Within DFT (r2SCAN), tetragonal Cu2BeSiSe4 (I-4, no. 82) is found to have an E_form of -0.51 eV/atom. orthorhombic ordered Mg0.5Hg0.5Te (Pmc21, no. 26) was studied in r²SCAN+rVV10, where its G-modulus equals 13 GPa and its tensile modulus equals 34 GPa. Within PBE force theorem, mean field, orthorhombic BaFe2O2S2 (Pmna, no. 53) (transition: Néel) is found to have a mean-field Néel temperature from the magnetic force theorem of 2300 K. monoclinic La3SbSe6 (Pm, no. 6) was studied in hybrid DFT (HSE06), where its calculated smallest direct gap equals 1.86 eV. rhombohedral CrAsTe3 (R3m, no. 160) was studied in r²SCAN+rVV10, where its volumetric mass density equals 6.39 g/cm³, its energy relative to competing phases equals 16 meV atom⁻¹ and its cohesive energy per atom equals 3.08 eV/atom. Within DFT (r2SCAN), Cr3Si-type Mo3Be is found to have a volume of 14.0 Å³ per atom. Within hybrid DFT (HSE06), trigonal CuScS2 (P-3m1, no. 164) is found to have a calculated smallest direct gap of 1.61 eV. In experiments on CuScS2 (P3m1), the smallest direct gap is 2.3 eV (optical absorption). Within r²SCAN+rVV10, orthorhombic Tl2GeBr4Cl2 (Imm2, no. 44) is found to have a volume of 28.1 Å³ per atom. Within hybrid DFT (HSE06), HgBe4S5 (I-4) is found to have a calculated smallest direct gap of 4.28 eV. trigonal KAu3Po2 (P-3m1, no. 164) was studied in hybrid DFT (HSE06), where its calculated smallest direct gap equals 1.67 eV. monoclinic NaScW2O8 (C2/c, no. 15) was studied in hybrid DFT (HSE06), where its calculated band-gap energy equals 4.73 eV. Within a Pourbaix diagram (r²SCAN+rVV10, with tabulated energies of ions and oxides), Tl2CdSnSe4 (C2/c) is found to have a highest atomic fraction in aqueous or gaseous species (excluding O and H atoms) at pH 7 over the potential range −0.7 to 0.7 V of 88 %, a volume of oxygen-bearing solid products relative to the original volume at the maximum Pourbaix decomposition energy (pH 7, −0.7 to 0.7 V) of 0.2 and a highest energy above the Pourbaix hull at pH 7 for potentials from −0.7 to 0.7 V of 0.65 eV/atom.